Calculated properties

A sheet of In4Ga2Se3S3 was studied in PET-MAD-S 1.6 (machine-learned potential), where its E_form equals -0.67 eV/atom. Within MACE-MPA-0 (machine-learned potential), SiGeC₂O₈ (P1) is found to have an E_form of -1.63 eV/atom. Pb3SSeTe (I4mm) was studied in GGA-PBEsol, where its E_form equals -0.45 eV/atom. TiSn₂SiO₈ (P3m1) was studied in r²SCAN, where its E_form equals -2.23 eV/atom. Co₃Pd (Imm2) was studied in MACE-MPA-0 (machine-learned potential), where its E_form equals 0.08 eV/atom. Within GGA-PBE, seifertite (SiO₂) (Pbcn) (remark: doubtful: it includes the strain energy of another functional's geometry) is found to have an E_form of -2.55 eV/atom. When SiO2 (tridymite) is measured, the formation enthalpy is -217.1 kcal/mol, or -3.138 eV/atom. Within r²SCAN, In₂AlP₃ (P3̄m1) (remark: doubtful: it includes the strain energy of another functional's geometry) is found to have an E_form of -0.16 eV/atom. Within vdW-DF-cx, Mg₂Zn₄S₃Te₃ (Cm) (remark: doubtful: it includes the strain energy of another functional's geometry) is found to have an E_form of -0.76 eV/atom. HfTiO4 (C2/m) was studied in GGA-PBE, where its E_form equals -3.22 eV/atom. Experiment gives HfTiO4 (orthorhombic alpha-PbO2 type, disordered, Pbcn) a formation enthalpy of -2034 kJ/mol (powder, 298 K, oxide-melt solution calorimetry with tabulated oxide enthalpies). KSbS₂ (C2/c) was studied in GGA-PBE, where its E_form equals -0.75 eV/atom. zinc-blende AlP (F4̄3m) was studied in PBE+D3(BJ), where its E_form equals -0.59 eV/atom. Measurements on AlP (F-43m) find a formation enthalpy of -164.4 kJ/mol (zincblende, 298.15 K). BaSrTiSnO₆ (Pmm2) was studied in r²SCAN (remark: doubtful: it includes the strain energy of another functional's geometry), where its E_form equals -2.95 eV/atom. A sheet of FeNiI4 (P21/m) (1 layer) was studied in r²SCAN (remark: doubtful: it includes the strain energy of another functional's geometry), where its E_form equals -0.47 eV/atom. InGa₃P₄ (Cm) was studied in PBE+D3(BJ) (remark: doubtful: it includes the strain energy of another functional's geometry), where its E_form equals -0.33 eV/atom. Within PBE+D2, a sheet of VAsBr (P3m1) (1 layer) (remark: doubtful: it includes the strain energy of another functional's geometry) is found to have an E_form of -0.28 eV/atom. Within GGA-PBE, Zr₃CN (R3̄) (remark: doubtful: it includes the strain energy of another functional's geometry) is found to have an E_form of -1.15 eV/atom. SnSi₃C₂Ge₂ (Pm) was studied in PET-MAD-S 1.6 (machine-learned potential), where its E_form equals 0.33 eV/atom. InGaSe₂ (P6₃mc) was studied in r²SCAN+D4, where its E_form equals -0.64 eV/atom. La₃YO₆ (P3m1) was studied in r²SCAN+rVV10 (remark: doubtful: it includes the strain energy of another functional's geometry), where its E_form equals -3.75 eV/atom. Within PBE+D3(BJ), a freestanding sheet of δ-GaSe (thickness 1 layer) is found to have an E_form of -0.51 eV/atom. Within GGA-PBE, CeO₂ (I4₁/amd) is found to have an E_form of -3.29 eV/atom. In the lab, CeO2 (fluorite, Fm-3m) shows a formation enthalpy of -260.2 kcal/mol, or -3.761 eV/atom (298 K). MoC (F4̄3m) was studied in GGA-PBEsol, where its E_form equals 0.46 eV/atom. When MoC (simple hexagonal, P-6m2) is measured, the formation enthalpy is -8.4 kJ/mol (298 K). A sheet of Hf4TiSnS12 (P-1) (1 layer) was studied in MACE-MPA-0+D3(BJ) (machine-learned potential), where its E_form equals -1.34 eV/atom. Within DFT-LDA, VMoN₂ (P3̄m1) (remark: doubtful: it includes the strain energy of another functional's geometry) is found to have an E_form of -1.18 eV/atom.